Computed values

crystal & space group & case & theory & remark & result & expt. \\
\hline
S₃Se₅W₂Zr₂ & #156 & - & PBE+D3(BJ) & - & formation energy from the elements -0.9 eV per atom & - \\
lithium metaborate & #14 & - & revPBE+D3 & - & theoretical direct band gap 5.943 eV & optical gap = 7.56 eV (vacuum-UV transmission cutoff) \\
Co₂SnZn & #123 & magnetic ordering: ferromagnetic & DFT-LDA & - & magnetization M 0.0 μ_B/atom & - \\
Bi₂O₈SbV & #82 & - & GGA-PBEsol & - & formation energy from the elements -1.7 eV per atom & - \\
NiPt₃Si₈Ti₄ & #6 & under uniaxial strain of -1% in the [001] direction & r²SCAN & - & D(E) averaged from about 0.4 eV below to about 0.4 eV above EF 0.523 states/eV per atom & - \\
Ba₂O₆RuZr & #225 & -3% equibiaxial strain in (001) & r²SCAN & - & theoretical band gap 0.0 eV & - \\
HfO₈Si₃ & #160 & - & HSE06@PBE & - & theoretical band gap 6.2 eV & - \\
CuGaSSe & #25 & -1% equibiaxial strain in (001) & PET-OMAD-S+D3(BJ) (machine-learned potential) & - & atomic volume 19 A^3/atom & - \\
ordered W₀.₅Mo₀.₅Se₂ & - & freestanding sheet, uniaxially strained by +1.5% along a shortest lattice vector & GGA-PBE & - & CBM depth below vacuum 3.8 eV & - \\
Cd₂MgO₃ & #156 & - & RPBE & - & atomic volume 16 A^3/atom & - \\
Cu₃InO₂ & #67 & - & GGA-PBEsol & - & theoretical band gap 0.0 eV & - \\
zinc-blende Si₀.₅Ge₀.₅ & - & - & HSE & - & theoretical band gap 1.2 eV & Si0.5Ge0.5 (alloy, amorphous): optical gap = 1.45 eV (film, hydrogenated a-Si,Ge:H, about 50 at.% Ge, glow discharge, Tauc plot) \\
gold monochloride & - & freestanding sheet, lattice fixed to that of AuBr & GGA-PBE & - & hole eff. mass (directional harmonic avg.) 0.579 m_e & - \\
ReS₃SeW & #156 & - & PBE+D3(BJ) & - & D(E) averaged from about 0.2 eV below to about 0.2 eV above EF 0.461 states/eV per atom; near-EF spin polarization 19.07 %; largest on-site spin moment 0.473 Bohr magnetons & - \\
IrSbTe & #29 & - & GGA-PBEsol & - & atomic volume 22 A^3/atom & - \\
GaInSe₆Y₂ & #164 & - & r²SCAN & - & theoretical band gap 0.0 eV & - \\
S₅SeSn₃ & #156 & under uniaxial strain of +1.5% in the [0001] direction & HSE06@PBE & - & theoretical band gap 1.4 eV & - \\
Au₃GaMg₃Sb & #160 & - & GGA-PBE & - & atomic volume 21 A^3/atom & - \\
As₂Li₂Ni & #63 & - & PET-OMat-S (machine-learned potential) & without LO-TO splitting & highest optical phonon frequency at Γ 352 cm-1 & - \\
AuBiTe2 & P3m1 & - & PW91 & - & D(E) averaged from about 0.2 eV below to about 0.2 eV above EF 0.275 states/eV per atom; mean carrier speed at the Fermi energy 4.067 10⁵ m/s & - \\
O₆RuSnSr₂ & #123 & - & r²SCAN & doubtful: it includes the strain energy of another functional's geometry & formation energy from the elements -2.2 eV per atom & - \\
Li₅O₅Sb & #12 & - & vdW-DF-cx & - & theoretical band gap 2.5 eV & - \\
AlB3N3As & P3m1 & at 4 GPa & GFN1-xTB (tight binding) & - & atomic volume 10 A^3/atom & - \\
ordered Mg₀.₂₅Zn₀.₇₅S & #156 & - & HSEsol & - & theoretical direct band gap 3.479 eV & Mg0.25Zn0.75S (alloy, P63mc): band gap = 3.95 eV (film, 300 K, optical transmission) \\